First-principles data

We ran r2SCAN+rVV10 on monoclinic Ge1 S3 Si1 (space group #4) and found that its ρ_calc is 2.72 g/cm3 and its E_coh per atom is 4.13 eV/atom. Experiment gives ZnSe (F-43m) a shear modulus of 28.9 GPa (polycrystal, ultrasonic pulse-echo overlap) and a Young's modulus of 69 GPa. When ZnSe (space group P-3m1) is calculated with r2SCAN+rVV10, the shear modulus of elasticity is 14 GPa and the modulus of elasticity is 36 GPa. When trigonal Cu9 Na1 (space group #147) is calculated with r2SCAN+rVV10, the mean surface energy of the equilibrium morphology is 0.48 J/m^2, the percentage area of the main crystallographic form in the equilibrium habit is 76 %, the equilibrium crystal shape (ECS) flatness is 6.02, the elongation of the Wulff polyhedron is 1, the equilibrium morphology sphericity is 0.56 and the E_form (5 nm NP) is 0.160 eV/atom. When the (201) surface of ζ-V2O5 (space group C2/m) (on: anion) is calculated with r2SCAN+rVV10, the ΔE_H* (anion site) is -1.07 eV. We ran r2SCAN on the orthorhombic Pt1 Zn3 (101) surface (space group #59) and found that its surface energy is 1.02 J/m^2. When monoclinic Be4 La3 Mg2 N12 P3 (space group #5) is calculated with HSE06, the calculated direct gap Eg^dir is 3.72 eV, the calculated energy gap including spin-orbit interaction is 3.69 eV, the ρ_calc is 4.75 g/cm3 and the energy above the convex hull of competing phases is 44 meV per atom. When monoclinic Ag2 B1 Ga1 O4 (space group #7) is calculated with HSE06, the calculated Eg is 2.20 eV. When tetragonal Al1 Ru4 Si1 Ti2 (space group #123) is calculated with r2SCAN, the volume per atom is 13.6 A^3/atom. Experimentally, Hg (P21/c) has a volume of 45.13 Å³/atom (diffraction). We ran r2SCAN on Hg (space group P6/mmm) (no spin) and found that its volume per atom is 26.4 A^3/atom. We ran r2SCAN on tetragonal Ca2 Na1 O10 Rb1 Re2 (space group #129) and found that its volume per atom is 17.4 A^3/atom. We ran r2SCAN on cubic Cu4 La1 O24 Sr7 V4 (space group #215) and found that its magnetic moment is 0.00 μ_B/atom. We ran HSE06+D3 on tetragonal Cd1 Na2 Se4 Si1 (space group #121) and found that its calculated Eg is 2.26 eV. When Ti3VO6 (space group R-3) (double counting: fixed, kelvin: 600) is calculated with r2SCAN+DMFT at 600 K with a fixed double counting, paramagnetic, the PM-state E_gap (DMFT) is 0.0 eV, the largest long-time local moment (z component, paramagnetic DMFT) is 2.18 Bohr magnetons and the largest equal-time local moment ⟨m_z²⟩^(1/2) from dynamical mean-field theory (DMFT) is 2.50 Bohr magnetons. We ran learned potential, on a structure that it relaxed and DFT didn't on the rhombohedral Cu3 S2 (0001) surface (space group #166) (slab: large) and found that its ΔE_H* (MLFF energy and relaxation, not DFT-relaxed) is 0.12 eV. When monoclinic C3 Hf12 N12 Sr1 (space group #12) is calculated with r2SCAN, the formation energy from the elements is -1.69 eV/atom. When the tetragonal Al3 In1 P4 (110) surface (space group #121) is calculated with r2SCAN, the surface energy is 0.96 J/m^2.